DFT results

## ordered ScGa0.5Al0.5 in Cmmm
PBE results
volume: 19 Å³ per atom

## Sb2SeTe2, sheet
PET-MAD-S 1.6 (machine-learned potential) results
lowest optical phonon at the zone centre (negative if imaginary): 51.38 cm⁻¹

## germania in P6_422, in the TiO2 lattice
r2SCAN results
remark: without LO-TO splitting
highest zone-center phonon frequency: 851 cm⁻¹
measured: unstrained GeO2 (rutile-type, P42/mnm): highest zone-centre phonon = 873 cm⁻¹ (300 K, micro-Raman spectroscopy)

## W2Ni3Co3 in Amm2
LDA results
volume: 11 Å³ per atom

## TaVN2 in P-6
PBEsol results
density of states within about 0.4 eV of the Fermi level: 0.231 states/eV per atom

## ordered Sn0.5Si0.5O2 in P2_1, (010) biaxial strain, ε∥ = -1.5%, ε⊥ = 0
PBE0@PBE results
remark: doubtful: the step to a band edge, which was taken from another method's bands, may not hold here
calculated band gap: 5.0 eV

## LiGaMo2O8 in P-1, (010) biaxial strain, ε∥ = -3.6%, ε⊥ = 0
r2SCAN results
static dielectric constant: 10

## IrCo3Si4 in R3
PBE results
formation energy: -0.6 eV per atom

## RbNb2O6 in Fd-3m
LDA results
density: 4.355 g/cm³
mean distance to the nearest neighbour: 2.095 Å
lattice constant a: 10.39 Å
mean distance from the Nb site to its 6 nearest neighbours: 1.954 Å

## Mo2GaC MAX phase, ε_biax = -2.4% in the (0001) plane
r2SCAN results
lattice constant a: 2.987 Å
lattice constant c: 13.44 Å
density: 8.748 g/cm³
mean distance to the nearest neighbour: 2.271 Å
shortest distance from Mo to its first shell of neighbours: 2.111 Å
longest distance from Mo to its first shell of neighbours: 2.111 Å
measured: unstrained Mo2GaC (MAX phase, P63/mmc): a = 3.01, c = 13.18 Å; unstrained Mo2GaC (P63/mmc): density = 8.79 g/cm³ (theoretical density from lattice parameters)

## TaNbCN in Pmm2
PET-OMat-S (machine-learned potential) results
shear modulus (Hill average): 187.6 GPa
Young's modulus (Hill average): 466.2 GPa
Poisson's ratio (Hill average): 0.243
longitudinal speed of sound in a polycrystal: 7.086 km/s
transverse speed of sound in a polycrystal: 4.131 km/s
elastic Debye temperature: 607.5 K

## LiSr3IrO6 in R-3c, ε_biax = +0.5% in the (0001) plane
PBEsol results
volume: 13 Å³ per atom

## InAlO3 in R32, +1.5% uniaxial strain along [1-100]
PBEsol results
remark: doubtful
hole mass (harmonic mean over directions): 1.652 m_e

## TaW3Si8 in Cmmm
PBE results
remark: doubtful: the k-mesh, or the interpolation on it, may be too coarse
density of states within about 0.4 eV of the Fermi level: 0.229 states/eV per atom

## ordered ZnS0.5Se0.5 in P3m1, (0001) biaxial strain, ε∥ = -3.6%, ε⊥ = 0
Stillinger-Weber (force field) results
energy relative to the unstrained cell: 39.61 meV/atom
mean in-plane stress, positive in tension: -9.913 GPa

## Li2PdO2 in Immm, +1% biaxial strain in the (100) plane
PW91 results
calculated smallest direct gap: 1.683 eV